Computed values

MACE-MPA-0 (machine-learned potential) run on GaLuO3 (No. 146) finished: lowest zone-center optical phonon frequency (negative if imaginary) = 97.17 cm^-1
DFT-PBE run on lutetium tantalate (No. 119) finished: lowest zone-center optical phonon frequency (negative if imaginary) = 30.96 cm^-1, average electronic part of the relative permittivity = 4.407, zero-frequency electronic refractive index (directional average) = 2.099, birefringence (n_e − n_o) = -0.111; vs experimental value: LuTaO4 (M'-type fergusonite, P2/a, P2/c): electronic permittivity = 4.18 (ceramic, 300 K, infrared reflectivity fit)
SevenNet-0 (machine-learned potential) run on ordered GaP0.5As0.5 (No. 156), constrained to the In2PAs lattice finished: lowest zone-center optical phonon frequency (negative if imaginary) = 52.74 cm^-1
PET-OMAD-S (machine-learned potential) run on copper(II) oxide (No. 131), +1.5% equibiaxial strain in (001), other strain components zero finished: lowest zone-center optical phonon frequency (negative if imaginary) = 163.8 cm^-1
PET-OMAD-S (machine-learned potential) run on rutile germania (No. 136) finished: lowest zone-center optical phonon frequency (negative if imaginary) = 126.7 cm^-1
PBE+D3(BJ) run on hexagonal gallium(II) telluride (No. 194) finished: lowest zone-center optical phonon frequency (negative if imaginary) = 18.71 cm^-1
SevenNet-0 (machine-learned potential) run on RbThCuS3 (No. 63) finished: lowest zone-center optical phonon frequency (negative if imaginary) = 29.84 cm^-1
DFT-r2SCAN run on trigonal selenium (No. 154) finished: lowest zone-center optical phonon frequency (negative if imaginary) = 92.81 cm^-1
DFT-PBEsol run on NiPt2 (Fm-3m) finished: lowest zone-center optical phonon frequency (negative if imaginary) = 126.6 cm^-1
DFT-PBEsol run on ordered GaP0.25As0.5Sb0.25 (No. 121), constrained to the In4PAs2Sb lattice finished: lowest zone-center optical phonon frequency (negative if imaginary) = 76.37 cm^-1
PET-OMat-S+D3(BJ) (machine-learned potential) run on ordered AlSe0.5S0.5 (No. 187), +1.6% equibiaxial strain in (0001), other strain components zero finished: lowest zone-center optical phonon frequency (negative if imaginary) = 21.26 cm^-1
DFT-PBEsol run on ordered In0.75Ga0.25Se0.75S0.25, nanosheet, +0.75% in-plane biaxial strain finished: lowest zone-center optical phonon frequency (negative if imaginary) = 41.42 cm^-1